Computed values

r²SCAN+rVV10 predicts that AlGa2NaAs2Te2 (space group P-4m2) has a calculated Eg of 0.67 eV.

r²SCAN+rVV10 predicts that Bi2Se2S (space group Pnma) has a calculated Eg of 1.26 eV.

HSE06 gives YOCl (space group Pmmn) a calculated Eg of 6.59 eV.

HSE06 gives Ga3Sc2Y3O12 garnet a calculated Eg of 5.51 eV.

r²SCAN gives Cs2B6H6 (space group Fm-3m) a calculated Eg of 4.57 eV.

r²SCAN+rVV10 gives TlPd3MgSb (space group P3m1) a calculated Eg of 0.00 eV.

HSE06 predicts that BaCdTiTe4 (space group Ama2) has a calculated Eg of 2.13 eV.

HSE06 gives GaYO3 (space group Pna2_1) (non-spin-polarized) a calculated Eg of 4.85 eV.

r²SCAN gives Zn2Pd6Si (space group P-62m) a calculated Eg of 0.00 eV.

HSE06 gives IrBiS3 (space group Pnma) a calculated Eg of 1.06 eV.

r²SCAN predicts that MoScMgNaO6 (space group C2) has a calculated Eg of 2.82 eV.

HSE06 gives CaLi2SiS4 (space group I-42m) a calculated Eg of 3.70 eV.

r²SCAN+rVV10 predicts that GdAg2RhC16N12 (space group Pm) has a calculated Eg of 1.29 eV.

r²SCAN gives Pt4NaSi4 (space group I422) (non-spin-polarized) a calculated Eg of 0.00 eV.

In experiments on VB2 (P6/mmm), the band gap is 0 eV (a metal, no gap). r²SCAN gives VB2 (space group I4_1/amd) a calculated Eg of 0.00 eV.

HSE06 gives RuZn8Mg31O40 (space group P4/mmm) a calculated Eg of 2.75 eV.